Calculated properties

According to DFT (LDA), CuAsSe (P-3m1) has a volume of 21.3 Å³/atom. Experimentally, CuAsSe (Pbcn) has a volume of 21.29 Å³/atom (diffraction). At the MACE-MPA-0 (machine-learned potential) level, Ag1 Ba2 C1 Pd1 (P4/mmm) shows a volume of 28.6 Å³/atom. According to DFT-HSE06, delafossite PdCoO2 (uniaxially strained by +0.5% along [0001]) has a volume of 10.2 Å³/atom. According to DFT-HSE06, Hg1 S2 Se1 Zn2 (Cm) has a volume of 22.9 Å³/atom. According to DFT-r2SCAN, Ag1 Au2 In1 Sb1 (P3m1) has a volume of 22.5 Å³/atom. According to WC, cubic potassium tantalate has a volume of 12.7 Å³/atom. In experiments on KTaO3 (Pm-3m), the volume is 12.69 Å³/atom (298 K, diffraction). According to OFR2, Au2 Cu1 (P4/nmm) has a volume of 15.2 Å³/atom. According to DFT-r2SCAN, Al5 As5 In1 P1 (Pmm2) (pressurized to 4 GPa) has a volume of 22.2 Å³/atom. According to SG4, Ca1 Ge2 Mg5 O2 (Imm2) has a volume of 15.8 Å³/atom. At the MACE-MPA-0 (machine-learned potential) level, Mo1 N3 Sc1 (Ama2) (+4.5% isotropic strain within the (100) plane) shows a volume of 14.0 Å³/atom. At the DFT-PBEsol level, CsAuO2 (C2/m) shows a volume of 20.2 Å³/atom. According to DFT-r2SCAN, C3 Ta2 Ti1 (Immm) has a volume of 10.8 Å³/atom. According to DFT-r2SCAN, N1 O1 Ta1 (C2/m) (+2.4% isotropic strain within the (100) plane) has a volume of 13.8 Å³/atom. Experimentally, unstrained N1 O1 Ta1 (C2/m) has a volume of 13.51 Å³/atom (diffraction). According to DFT-HSE06, AlB2P2As (Imm2) (at 5 GPa) has a volume of 14.3 Å³/atom. According to r2SCAN+D3(BJ)-ATM, Sn1 Ti3 (I4/mmm) has a volume of 17.7 Å³/atom. At the r2SCAN+rVV10 level, Ag8 Cu1 (I4/mmm) shows a volume of 16.3 Å³/atom. According to vdW-DF3-opt2, Hf1 Ni1 Si3 Zr1 (Amm2) has a volume of 16.2 Å³/atom. At the SevenNet-l3i5 (machine-learned potential) level, purple plague (AuAl2) (+1.2% isotropic strain within the (001) plane) shows a volume of 18.7 Å³/atom. As measured, unstrained AuAl2 (Fm-3m) has a volume of 18.00 Å³/atom (diffraction). According to DFT-PBEsol, fluorite-type cobalt disilicide (Fm-3m) (+2% isotropic strain within the (001) plane) has a volume of 12.7 Å³/atom. When unstrained CoSi2 (Fm-3m) is measured, the volume is 12.87 Å³/atom (diffraction). According to r2SCAN-L, Al2 Ga1 Ti1 (I4/mmm) has a volume of 15.5 Å³/atom. According to DFT-HSE06, F4 La2 Sr1 Te2 (I4/mmm) has a volume of 21.1 Å³/atom. According to r2SCAN+D3(BJ)-ATM, CdSnSiO5 (C2/c) (at 4 GPa) has a volume of 11.7 Å³/atom. According to DFT-r2SCAN, ordered Ga2Al0.5In0.5NAs2 (P1) has a volume of 19.1 Å³/atom. According to DFT-HSE06, Ir1 Sr1 Ta1 (P4/nmm) has a volume of 25.9 Å³/atom. At the DFT-r2SCAN level, TiP-type zirconium monoarsenide (P6_3/mmc) (pressurized to 10 GPa) shows a volume of 19.1 Å³/atom. Experimentally, ZrAs (P63/mmc) at ambient pressure has a volume of 20.16 Å³/atom (diffraction). At the DFT (LDA) level, B1 Cd2 Cl2 Cs1 O3 (R32) shows a volume of 25.2 Å³/atom. According to DFT-HSE06, Al1 B2 P3 (P3m1) (pressurized to 12 GPa) has a volume of 13.2 Å³/atom. According to DFT-PBEsol, Ru3PtCu2Al6 (I4mm) has a volume of 13.2 Å³/atom. According to PET-OMAD-S (machine-learned potential), ordered GaP0.75As0.25 (P3m1) has a volume of 20.7 Å³/atom. According to WC, cubic titanium trialuminide has a volume of 15.4 Å³/atom. According to DFT-r2SCAN, barium antimonate (P4/mmm) (+2% isotropic strain within the (001) plane) has a volume of 14.4 Å³/atom. Measurements on unstrained BaSb2O6 (P-31m) find a volume of 15.59 Å³/atom (294 K, diffraction). At the PET-OMAD-S (machine-learned potential) level, C54 RuAl2 shows a volume of 13.7 Å³/atom.